Compound; Space group; Case; observed; Functional; Result
T2-Al₂MgC₂; -; (112̄0) biaxial strain, ε = -0.8%; -; DFT (PBEsol); "directional harmonic mean hole mass ⟨1/mh*⟩⁻¹ 0.611 mₑ; GH 99.49 GPa; Hill Young's modulus EH 243.0 GPa; elastic strain energy 1.494 meV per atom; average in-plane stress (σxx + σyy)/2 (tensile > 0) -2.477 GPa"
rock-salt zirconium carbide; -; under 16 GPa; "ZrC (Fm-3m) at ambient pressure: longitudinal speed of sound 8.24 km/s (298 K); ZrC (NaCl type, Fm-3m) at ambient pressure: Debye temperature 617 K (298 K, diffraction, X-ray Debye-Waller factors); ZrC (cubic, Fm-3m) at ambient pressure: Poisson's ratio 0.196 (polycrystal, 293 K)"; DFT (PBEsol); "Hill-averaged Poisson ratio 0.233; longitudinal wave velocity of the polycrystalline aggregate 8.835 km/s; polycrystalline shear wave velocity 5.214 km/s; ΘD (elastic) 751.2 K"
MgZn2O3; I-4m2; -; -; rigid-ion Morse (force field); V/N 11.8 Å3/atom
rhombohedral zinc germanium nitride; R3̄m, no. 166; (0001) biaxial strain, ε = -0.5%; -; DFT (PBEsol); "length of lattice vector a 2.940 Å; cell length c 15.09 Å; calculated density 7.325 g/cc; mean distance to the closest neighbouring atom 2.071 Å; minimum first-shell distance around Ge 2.026 Å; largest Ge–ligand distance in the first coordination shell 2.026 Å"
rhombohedral cadmium iodide; R3̄m, no. 166; -; CdI2 (P3m1): volume 35.45 Å³/atom (diffraction); PET-MAD-S 1.6+D3(BJ) (machine-learned potential); V/N 35.6 Å3/atom
antifluorite diiridium phosphide; -; -; -; DFT (PBE); "DOS within ~0.2 eV of EF 0.305 states/eV per atom; mean carrier speed at the Fermi energy 9.763 10⁵ m/s"
MoAg; Pmma; on the lattice of MoIr; -; revTPSS; "DOS within ~0.2 eV of EF 0.671 states/eV per atom; mean carrier speed at the Fermi energy 4.671 10⁵ m/s"
β′-CdAg; -; -; volume 18.46 Å³/atom (diffraction); AM05; V/N 18.1 Å3/atom